rhombohedral FrLuS2 in R-3m, #166, (11-20) surface plane, 6.0 Å film by sX-LDA -> calculated energy band gap 2.01 eV
Cs4Pb4I7Cl5 in Pm by AM05 (remark: doubtful: it includes the strain energy of another functional's geometry) -> formation energy per atom -1.23 eV per atom
Co5Pd2 in C2/m by PBEsol -> softest optical mode frequency at q = 0 (negative if unstable) 109.6 cm^-1
Nb4AlC2 in Cmcm, Ge substituting for Al, 1 in 4 by HSE06 -> density of states N(E) averaged over approximately E_F ± 0.4 eV 0.325 states/eV per atom
tr6-CaSi2 by r2SCAN -> unit-cell parameter a 3.867 Å, cell parameter along the c axis 30.39 Å, crystal density 2.436 g/cm3, mean nearest-neighbour (NN) spacing 2.607 Å, minimum distance between any two atoms 2.376 Å [measured: a = 3.89, c = 30.5 Å (CaSi2 type), density = 2.5 g/cm³ (298 K)]
tetragonal MgSnN2 in I-42d, #122 by r2SCAN -> m_e* 0.17 m0
hexagonal NbRuGe in P-6m2, #187, Ru(Nb)^{0}, 36-atom cell by r2SCAN+D3(BJ)-ATM -> density of states N(E) averaged over approximately E_F ± 0.4 eV 0.492 states/eV per atom
triclinic Pd13Si2 in P-1, #2, (100) surface plane, 9.7 Å film by r2SCAN -> density of states N(E) averaged over approximately E_F ± 0.2 eV 0.798 states/eV per atom
trigonal B3N2As in P3m1, #156, V(As)^{0} (site 1 of 2), 48-atom cell by HSEsol -> density of states N(E) averaged over approximately E_F ± 0.4 eV 0.048 states/eV per atom
tetragonal CaZn2AlSi in I-4m2, #119, Zn(Al)^{0}, 25-atom cell by r2SCAN -> density of states N(E) averaged over approximately E_F ± 0.4 eV 0.214 states/eV per atom
rhombohedral SrNbO3 in R-3c, #167, (11-20) surface plane, 11.4 Å film by r2SCAN -> E_vac − E_F 2.58 eV
hexagonal LiO by TASK -> calculated largest eigenvalue gap in the neighborhood of the Fermi level 3.454 eV, calculated E_gap (HOMO-LUMO) 3.454 eV [measured: optical gap = 3.0 eV (powder, 295 K, UV/Vis diffuse reflectance)]